DFT results

| compound | space group | case | method | remark | result | experimental value |
|---|---|---|---|---|---|---|
| Pd7InGe2 | Fmmm | - | r2SCAN+SOC | - | electronic density of states near the Fermi level (within about 0.4 eV) 0.294 states/eV per atom | - |
| TiIr2Al8 | Immm | Pb substituting for Al (next to 7 Al, 3 Ir and 1 Ti), 2.5% Pb | HSE | doubtful: the average over energy may be far from the value at the Fermi level itself, and can even change the other way | electronic density of states near the Fermi level (within about 0.4 eV) 0.227 states/eV per atom | - |
| MoReSn2S8 | P-6m2 | - | DFT-LDA | - | electronic density of states near the Fermi level (within about 0.4 eV) 0.248 states/eV per atom | - |
| PtIn2 | Fm-3m | Sn substituting for Pt, 12.5% Sn | GGA-PBEsol | - | electronic density of states near the Fermi level (within about 0.4 eV) 0.371 states/eV per atom | - |
| Sr3MnNi2O9 | P-3m1 | - | r²SCAN | - | electronic density of states near the Fermi level (within about 0.4 eV) 0.792 states/eV per atom; spin polarization ratio near the Fermi energy -18.13 %; largest local magnetic moment (spin contribution) 2.690 μB | - |
| Sc2ZnAl3 | Pmm2 | neutral V_Zn, supercell size: 36 atoms | r²SCAN | - | electronic density of states near the Fermi level (within about 0.4 eV) 0.508 states/eV per atom | - |
| ordered Ge0.5Si3Sn0.5C3 | Cm | - | r²SCAN | - | electronic density of states near the Fermi level (within about 0.4 eV) 0.071 states/eV per atom | - |
| Ca2Ag4ZnAl3 | P-4m2 | Li_Ag (site 3 of 3), 1 out of 16 | HSE | doubtful: the cells may differ in a second way, such as a distortion that only some of them made, so their differences needn't come from the stated change | electronic density of states near the Fermi level (within about 0.4 eV) 0.407 states/eV per atom | - |
| Ca3CoIn3Sn2 | P-62m | - | HSE | - | electronic density of states near the Fermi level (within about 0.4 eV) 0.250 states/eV per atom | - |
| Heusler NbCo2Al | Fm-3m | - | DFT-LDA | - | electronic density of states near the Fermi level (within about 0.4 eV) 0.712 states/eV per atom; spin polarization ratio near the Fermi energy -0.83 %; largest local magnetic moment (spin contribution) 0.858 μB; MCA energy (positive for easy-axis anisotropy) 0.000 meV/atom; K_u 0.000 MJ/m³; orbital magnetic moment of the most magnetic element 0.036 μB | ordered moment = 0.67 μB (for Co) |
| ordered Ba2.5Sr0.5Mg2 | P4/mmm | Y_Ba (4-fold site), 1 out of 20 | DFT-LDA | - | electronic density of states near the Fermi level (within about 0.4 eV) 0.980 states/eV per atom | - |
| Zr2VAl3 | R-3m | - | GGA-PBEsol | - | electronic density of states near the Fermi level (within about 0.4 eV) 0.902 states/eV per atom | - |
| LaYIr2P2O2 | P4mm | S_P (site 1 of 2), 1 out of 8 | vdW-DF-cx | - | electronic density of states near the Fermi level (within about 0.4 eV) 0.233 states/eV per atom | - |
| La2Ni3RhGe4 | C222 | As_Ge (site 1 of 3), 1 out of 12 | r2SCAN+SOC | - | electronic density of states near the Fermi level (within about 0.4 eV) 0.591 states/eV per atom | - |
| ZrPt5Zn4 | P4/mmm | - | r2SCAN+rVV10+SOC | - | electronic density of states near the Fermi level (within about 0.4 eV) 0.346 states/eV per atom | - |
| TiIrCo4 | F-43m | Rh_Co, 1 out of 16 | GGA-PBEsol | - | electronic density of states near the Fermi level (within about 0.4 eV) 1.271 states/eV per atom; spin polarization ratio near the Fermi energy -49.14 %; total spin moment per cell 22.9 μB; largest local magnetic moment (spin contribution) 1.536 μB | - |
| Sr2MgIn2 | P4/mbm | Sn_In, 1 out of 12 | AM05 | - | electronic density of states near the Fermi level (within about 0.4 eV) 0.789 states/eV per atom | - |
| Na3Li3ZnNi2O6 | P31m | - | TASK | - | electronic density of states near the Fermi level (within about 0.4 eV) 0.170 states/eV per atom; spin polarization ratio near the Fermi energy -100 %; largest local magnetic moment (spin contribution) 1.571 μB | - |
| Yb3Pd4 | R-3 | - | r²SCAN | doubtful | electronic density of states near the Fermi level (within about 0.4 eV) 6.907 states/eV per atom | - |
| BaTa5O8 | P4/m | neutral V_Ta (4-fold site), supercell size: 28 atoms | mTASK | - | electronic density of states near the Fermi level (within about 0.4 eV) 0.191 states/eV per atom | - |
| CaTi2O4 | Cmcm | Ag_Ca, 1 out of 6 | HSE | - | electronic density of states near the Fermi level (within about 0.4 eV) 0.124 states/eV per atom | - |
| VB | I41/amd | - | HSE | - | electronic density of states near the Fermi level (within about 0.4 eV) 0.250 states/eV per atom | - |
| Mg3Ni4P4 | C2/m | Al_Ni, 1 out of 12 | r2SCAN+rVV10 | - | electronic density of states near the Fermi level (within about 0.4 eV) 0.356 states/eV per atom | - |
| Fe5Si3 | Im-3m | - | mBEEF | - | electronic density of states near the Fermi level (within about 0.4 eV) 0.342 states/eV per atom; spin polarization ratio near the Fermi energy 87.94 %; largest local magnetic moment (spin contribution) 2.778 μB | Fe5Si3 (D8_8 (Mn5Si3 type), P63/mcm): ordered moment = 1.05 μB (for Fe, 0 K, 4d site) |